DFT results

| Crystal | Space group | observed | Method | Result |
|---|---|---|---|---|
| trigonal Ca2In2S5 | P-3m1, no. 164 | - | r²SCAN+rVV10 shifted to the HSE06 gap | static refractive index n(0) 2.26; optical dielectric constant 5.11; refractive index at 589 nm 2.40; zero-frequency electronic birefringence Δn(0) 0.090; refractive-index anisotropy at 589 nm 0.190; direct absorption onset at α = 1 μm⁻¹ 2.25 eV |
| Na4Ga3Ge3O12I | P-43n | - | r²SCAN shifted to the HSE06 gap | static refractive index n(0) 1.62; optical dielectric constant 2.62; refractive index at 589 nm 1.64; Abbe number 36; direct absorption onset at α = 1 μm⁻¹ 4.31 eV; theoretical offset of the absorption onset above the band gap 0.04 eV |
| rhombohedral KCmSe2 | R-3m, no. 166 | - | r²SCAN+rVV10 shifted to the HSE06 gap | static refractive index n(0) 2.35; optical dielectric constant 5.53; refractive index at 589 nm 2.53; zero-frequency electronic birefringence Δn(0) 0.166; refractive-index anisotropy at 589 nm 0.240; Abbe number 9.0 |
| trigonal FrAsP2O8 | P-3, no. 147 | - | r²SCAN shifted to the HSE06 gap | static refractive index n(0) 1.65; optical dielectric constant 2.74; refractive index at 589 nm 1.67; zero-frequency electronic birefringence Δn(0) 0.037; refractive-index anisotropy at 589 nm 0.042; Abbe number 56 |
| cubic Ac2AlRhO6 | Fm-3m, no. 225 | - | r²SCAN shifted to the HSE06 gap | static refractive index n(0) 2.14; optical dielectric constant 4.59; refractive index at 589 nm 2.18; Abbe number 37; direct absorption onset at α = 1 μm⁻¹ 4.03 eV; theoretical offset of the absorption onset above the band gap 0.92 eV |
| trigonal YInSe3 | P3m1, no. 156 | - | r²SCAN+rVV10 shifted to the HSE06 gap | static refractive index n(0) 2.62; optical dielectric constant 6.87; refractive index at 589 nm 2.87; zero-frequency electronic birefringence Δn(0) 0.098; refractive-index anisotropy at 589 nm 0.156; direct absorption onset at α = 1 μm⁻¹ 1.61 eV |
| monoclinic CeMgS3 | P2_1/m, no. 11 | - | r²SCAN shifted to the HSE06 gap | static refractive index n(0) 3.25; optical dielectric constant 10.6; refractive index at 589 nm 3.17; zero-frequency electronic birefringence Δn(0) 0.472; refractive-index anisotropy at 589 nm 0.481; direct absorption onset at α = 1 μm⁻¹ 0.94 eV |
| monoclinic NbO2 | P2_1/c, no. 14 | NbO2 (low-temperature tetragonal, I41/a): electronic permittivity 7.4 (along c, 298 K, IR reflectance oscillator fit) | r²SCAN shifted to the HSE06 gap | static refractive index n(0) 3.28; optical dielectric constant 10.8; refractive index at 589 nm 2.45; zero-frequency electronic birefringence Δn(0) 0.834; refractive-index anisotropy at 589 nm 1.034; direct absorption onset at α = 1 μm⁻¹ 1.20 eV |
| triclinic C16H13BrO | P-1, no. 2 | - | r²SCAN+rVV10 shifted to the HSE06 gap | static refractive index n(0) 1.88; optical dielectric constant 3.53; refractive index at 589 nm 1.97; zero-frequency electronic birefringence Δn(0) 0.551; refractive-index anisotropy at 589 nm 0.693; Abbe number 11 |
| rhombohedral Sm6IrO12 | R-3, no. 148 | - | r²SCAN shifted to the HSE06 gap | static refractive index n(0) 2.23; optical dielectric constant 4.96; refractive index at 589 nm 2.54; zero-frequency electronic birefringence Δn(0) 0.045; refractive-index anisotropy at 589 nm 0.054; direct absorption onset at α = 1 μm⁻¹ 2.23 eV |
| orthorhombic LiGaO2 | Pna2_1, no. 33 | refractive index 1.7768 (single crystal, at 500 nm, middle principal value), electronic permittivity 2.99 (along a, spectroscopic ellipsometry) | r²SCAN shifted to the HSE06 gap | static refractive index n(0) 1.72; optical dielectric constant 2.96; refractive index at 589 nm 1.74; zero-frequency electronic birefringence Δn(0) 0.011; refractive-index anisotropy at 589 nm 0.012; Abbe number 45 |
| triclinic CoP4O12 | P-1, no. 2 | - | r²SCAN+U shifted to the HSE06 gap | static refractive index n(0) 1.83; optical dielectric constant 3.35; refractive index at 589 nm 2.25; zero-frequency electronic birefringence Δn(0) 0.490; refractive-index anisotropy at 589 nm 1.302; direct absorption onset at α = 1 μm⁻¹ 2.30 eV |
| triclinic RbRu(HF2)F4 | P1, no. 1 | - | r²SCAN shifted to the HSE06 gap | static refractive index n(0) 1.53; optical dielectric constant 2.35; refractive index at 589 nm 1.55; zero-frequency electronic birefringence Δn(0) 0.110; refractive-index anisotropy at 589 nm 0.119; direct absorption onset at α = 1 μm⁻¹ 4.01 eV |
| rhombohedral TlTc(SO4)2 | R-3, no. 148 | - | r²SCAN shifted to the HSE06 gap | static refractive index n(0) 1.81; optical dielectric constant 3.27; refractive index at 589 nm 1.85; zero-frequency electronic birefringence Δn(0) 0.029; refractive-index anisotropy at 589 nm 0.063; direct absorption onset at α = 1 μm⁻¹ 2.43 eV |
| monoclinic Mn2CrO4 | C2/c, no. 15 | - | r²SCAN+U shifted to the HSE06 gap | static refractive index n(0) 2.15; optical dielectric constant 4.62; refractive index at 589 nm 2.25; zero-frequency electronic birefringence Δn(0) 0.162; refractive-index anisotropy at 589 nm 0.182; direct absorption onset at α = 1 μm⁻¹ 2.72 eV |
| monoclinic C4H4N2OS | P2_1/c, no. 14 | - | r²SCAN+rVV10 shifted to the HSE06 gap | static refractive index n(0) 1.93; optical dielectric constant 3.74; refractive index at 589 nm 2.04; zero-frequency electronic birefringence Δn(0) 0.628; refractive-index anisotropy at 589 nm 0.768; Abbe number 9.6 |
| C6H7BrN2O2 | Fdd2 | - | r²SCAN+rVV10 shifted to the HSE06 gap | static refractive index n(0) 1.82; optical dielectric constant 3.30; refractive index at 589 nm 1.88; zero-frequency electronic birefringence Δn(0) 0.125; refractive-index anisotropy at 589 nm 0.147; Abbe number 15 |
| Ca4SbS2 | Cmcm | - | r²SCAN+rVV10 shifted to the HSE06 gap | static refractive index n(0) 2.82; optical dielectric constant 7.97; refractive index at 589 nm 2.45; zero-frequency electronic birefringence Δn(0) 0.197; refractive-index anisotropy at 589 nm 0.163; direct absorption onset at α = 1 μm⁻¹ 1.00 eV |
| rhombohedral K2RuW3O12 | R-3m, no. 166 | - | r²SCAN shifted to the HSE06 gap | static refractive index n(0) 2.30; optical dielectric constant 5.28; refractive index at 589 nm 2.41; zero-frequency electronic birefringence Δn(0) 0.229; refractive-index anisotropy at 589 nm 0.295; direct absorption onset at α = 1 μm⁻¹ 1.72 eV |
| trigonal CsTl3Br8 | P-3m1, no. 164 | - | r²SCAN+rVV10 shifted to the HSE06 gap | static refractive index n(0) 1.86; optical dielectric constant 3.46; refractive index at 589 nm 2.04; zero-frequency electronic birefringence Δn(0) 0.063; refractive-index anisotropy at 589 nm 0.100; direct absorption onset at α = 1 μm⁻¹ 2.45 eV |
| Cu(VO)2(PO4)2 | P21/c | - | r²SCAN+U shifted to the HSE06 gap | static refractive index n(0) 1.91; optical dielectric constant 3.64; refractive index at 589 nm 1.97; zero-frequency electronic birefringence Δn(0) 0.211; refractive-index anisotropy at 589 nm 0.231; Abbe number 13 |
| orthorhombic AuI | Cmme, no. 67 | - | r²SCAN+rVV10 shifted to the HSE06 gap | static refractive index n(0) 2.57; optical dielectric constant 6.61; refractive index at 589 nm 2.79; zero-frequency electronic birefringence Δn(0) 0.253; refractive-index anisotropy at 589 nm 0.277; direct absorption onset at α = 1 μm⁻¹ 3.07 eV |
| BiSiTe3 | P-31m | - | r²SCAN+rVV10 shifted to the HSE06 gap | static refractive index n(0) 3.74; optical dielectric constant 14.0; refractive index at 589 nm 5.29; zero-frequency electronic birefringence Δn(0) 0.264; refractive-index anisotropy at 589 nm 0.953; direct absorption onset at α = 1 μm⁻¹ 1.55 eV |
| triclinic Bi14MoO24 | P1, no. 1 | - | r²SCAN shifted to the HSE06 gap | static refractive index n(0) 2.28; optical dielectric constant 5.18; refractive index at 589 nm 2.37; zero-frequency electronic birefringence Δn(0) 0.013; refractive-index anisotropy at 589 nm 0.015; Abbe number 18 |
| Na3Ca2AmO6 | C2/m | - | r²SCAN shifted to the HSE06 gap | static refractive index n(0) 1.88; optical dielectric constant 3.53; refractive index at 589 nm 1.93; zero-frequency electronic birefringence Δn(0) 0.093; refractive-index anisotropy at 589 nm 0.107; Abbe number 21 |
| tetragonal Sr2CuO2Br2 | I4/mmm, no. 139 | - | r²SCAN+rVV10 shifted to the HSE06 gap | static refractive index n(0) 2.01; optical dielectric constant 4.03; refractive index at 589 nm 2.10; zero-frequency electronic birefringence Δn(0) 0.227; refractive-index anisotropy at 589 nm 0.327; Abbe number 11 |
| trigonal Sr3MnHf2O9 | P-3m1, no. 164 | - | r²SCAN+U shifted to the HSE06 gap | static refractive index n(0) 2.09; optical dielectric constant 4.36; refractive index at 589 nm 2.15; zero-frequency electronic birefringence Δn(0) 0.001; refractive-index anisotropy at 589 nm 0.002; Abbe number 25 |
| Ba2Sc2O5 | Pbam | - | r²SCAN shifted to the HSE06 gap | static refractive index n(0) 1.97; optical dielectric constant 3.88; refractive index at 589 nm 2.01; zero-frequency electronic birefringence Δn(0) 0.020; refractive-index anisotropy at 589 nm 0.022; Abbe number 35 |
| triclinic (H3S)(BF4) | P-1, no. 2 | - | r²SCAN+rVV10 shifted to the HSE06 gap | static refractive index n(0) 1.48; optical dielectric constant 2.18; refractive index at 589 nm 1.49; zero-frequency electronic birefringence Δn(0) 0.043; refractive-index anisotropy at 589 nm 0.045; Abbe number 77 |
| monoclinic CsLi2(OH)3 | P2_1/m, no. 11 | - | r²SCAN shifted to the HSE06 gap | static refractive index n(0) 1.59; optical dielectric constant 2.51; refractive index at 589 nm 1.60; zero-frequency electronic birefringence Δn(0) 0.020; refractive-index anisotropy at 589 nm 0.020; Abbe number 57 |
| monoclinic LaCuMgSe3 | P2_1/m, no. 11 | - | r²SCAN shifted to the HSE06 gap | static refractive index n(0) 2.68; optical dielectric constant 7.20; refractive index at 589 nm 2.96; zero-frequency electronic birefringence Δn(0) 0.142; refractive-index anisotropy at 589 nm 0.167; direct absorption onset at α = 1 μm⁻¹ 2.03 eV |
| rhombohedral Sr4HgSn2 | R-3m, no. 166 | - | r²SCAN shifted to the HSE06 gap | static refractive index n(0) 4.20; optical dielectric constant 17.6; refractive index at 589 nm 3.33; zero-frequency electronic birefringence Δn(0) 0.083; refractive-index anisotropy at 589 nm 0.123; direct absorption onset at α = 1 μm⁻¹ 0.99 eV |